Calculated properties

- Ca2Fe2O5 (space group Pnma): HSE06+D3 spin magnetic moment μ_S on the iron atom 3.92 Bohr magnetons [experimental value: ordered moment = 4.5 μB (for Fe, 4.2 K)]
- La₄FeSb₂S₁₀ (space group #57): HSE06 spin magnetic moment μ_S on the iron atom 3.36 Bohr magnetons
- szomolnokite (FeSO4·H2O) (space group C2/c): AM05 spin magnetic moment μ_S on the iron atom 3.33 Bohr magnetons
- Fe2MnGa (space group Fm-3m): PBE0 spin magnetic moment μ_S on the iron atom 3.12 Bohr magnetons, spin magnetic moment μ_S on the manganese atom 4.05 Bohr magnetons
- marcasite-type FeSe2 (space group Pnnm): revPBE spin magnetic moment μ_S on the iron atom 0.00 Bohr magnetons
- FeAl₂O₄ (space group #227): vdW-DF-cx spin magnetic moment μ_S on the iron atom 3.13 Bohr magnetons
- orthorhombic LaFeO3 (space group Pnma): vdW-DF3-opt2 spin magnetic moment μ_S on the iron atom 2.42 Bohr magnetons [experimental value: ordered moment = 4.65 μB (for Fe, 43 K, neutron powder diffraction)]
- D03 Fe₃Al: RPBE spin magnetic moment μ_S on the iron atom 2.45 Bohr magnetons [experimental value: ordered moment = 1.5 μB (for Fe)]
- NaFeO₂ (space group #33): vdW-DF2 spin magnetic moment μ_S on the iron atom 3.26 Bohr magnetons [experimental value: ordered moment = 4.2 μB (β, for Fe, 290 K)]
- full-Heusler Fe₂MnSi: vdW-DF-cx spin magnetic moment μ_S on the iron atom 0.51 Bohr magnetons, spin magnetic moment μ_S on the manganese atom 2.44 Bohr magnetons [experimental value: ordered moment = 2.3 μB (L2_1 full Heusler, for Mn, neutron diffraction)]
- lawrencite (FeCl2) (space group R-3m): r2SCANh spin magnetic moment μ_S on the iron atom 3.60 Bohr magnetons [experimental value: ordered moment = 4.4 μB (hexagonal, for Fe, neutron diffraction)]
- beta-FeSe (space group #129): PBE0 spin magnetic moment μ_S on the iron atom 3.35 Bohr magnetons
- CaFe₄Sb₁₂ (space group #204): PBE spin magnetic moment μ_S on the iron atom 0.61 Bohr magnetons
- CuFeS₂ (space group #122): vdW-DF-cx spin magnetic moment μ_S on the iron atom 2.81 Bohr magnetons [experimental value: ordered moment = 3.23 μB (chalcopyrite, tetragonal, for Fe, 300 K, powder neutron diffraction)]
- Fe₂B₂O₅ (space group #2): LAK spin magnetic moment μ_S on the iron atom 3.42 Bohr magnetons
- wüstite (FeO): PBEsol spin magnetic moment μ_S on the iron atom 3.22 Bohr magnetons [experimental value: ordered moment = 4.03 μB (for Fe, for the composition Fe₀.₉₉O, at 8 K, by neutron diffraction, on a powder)]